Simulation summary

Task: estimate the HSE result for SnK2MgS4 (P-42m) (at the lattice parameters of MgAg2SnS4).
Answer: theoretical band gap 2.90 eV

Q: What does DD-r2SCANH give for C28H20N2O2S2 (P2_1/c) (under 1 GPa)?
A: The theoretical band gap is 2.43 eV.

Q: What does optB88-vdW give for Mg2Ge (P4/nmm)?
A: The theoretical band gap is 0.00 eV.
As measured, Mg2Ge (Fm-3m) has a band gap of 0.54 eV (polycrystal).

Q: What does r²SCAN give for In3Al2P3Sb2 (Imm2) (-1% uniaxial strain along [100])?
A: The theoretical band gap is 0.87 eV.

Task: estimate the LDA result for C18H10F3NO6S4 (P-1) (at 1 GPa).
Answer: theoretical band gap 0.84 eV

Q: What does HSE06+D3 give for C6H16O4P2 (P-1) (under 8 GPa)?
A: The theoretical band gap is 4.28 eV.

Task: estimate the r2SCAN+D3(BJ) result for TaSe5 (Cmcm) (+0.5% biaxial strain in the (100) plane).
Answer: theoretical band gap 0.00 eV

Q: What does HSE give for LiAgHgSiSe4 (Pc)?
A: The theoretical band gap is 1.79 eV.

Task: estimate the HSE result for Rh4Y3CeP4 (C2) (+2% (001) biaxial strain).
Answer: theoretical band gap 0.00 eV

Task: estimate the HSE result for Sb4S3 (R-3m) (+2% biaxial strain in the (0001) plane, other dimensions held).
Answer: theoretical band gap 0.00 eV

Task: estimate the HSE result for Ni9Cd3CN2 (P-3m1).
Answer: theoretical band gap 0.00 eV

Task: estimate the GGA-PBEsol result for GaAl2Zn3Au3Ti3 (P-1) (P-1-ordered, unlike-pair fraction 67%).
Answer: theoretical band gap 0.00 eV

Q: What does HSE give for Al5Ru2Ta (I4/mmm)?
A: The theoretical band gap is 0.00 eV.

Q: What does LAK give for Pb6SSe4Te (P3m1) (-2.4% (0001) biaxial strain)?
A: The theoretical band gap is 0.60 eV.

Q: What does GGA-PBEsol give for CdBa2N2 (I4/mmm)?
A: The theoretical band gap is 0.31 eV.

Task: estimate the LDA result for CuBaSO (Pmmm) (ε_[001] = -1.5%, uniaxial).
Answer: theoretical band gap 0.00 eV

Q: What does LAK give for 21R-SiC (R3m)?
A: The theoretical band gap is 2.66 eV.
Experimentally, it has a band gap of 2.86 eV (21R, exciton energy gap, at 4.2 or 6 K).

Task: estimate the r²SCAN result for VKCs2Br6 (Fm-3m) (alternating spin-up and spin-down (001) planes).
Answer: theoretical band gap 0.00 eV

Q: What does HSE give for CdGePSb (I2_12_12_1)?
A: The theoretical band gap is 0.51 eV.

Task: estimate the HSE12s result for MgCs4As2 (R-3m).
Answer: theoretical band gap 0.93 eV

Q: What does r2SCAN+D3(BJ) give for C12H4P2Se2 (P-1) (at 2 GPa)?
A: The theoretical band gap is 0.50 eV.

Task: estimate the HSE result for wolframite-type indium orthoniobate (ε_[100] = -0.8%, uniaxial).
Answer: theoretical band gap 4.83 eV

Task: estimate the HSE result for Pt4Cd3Al (I4/mmm) (on the lattice of Pt4Zn3Al).
Answer: theoretical band gap 0.00 eV

Task: estimate the HSE result for CuAuY2 (Fm-3m).
Answer: theoretical band gap 0.00 eV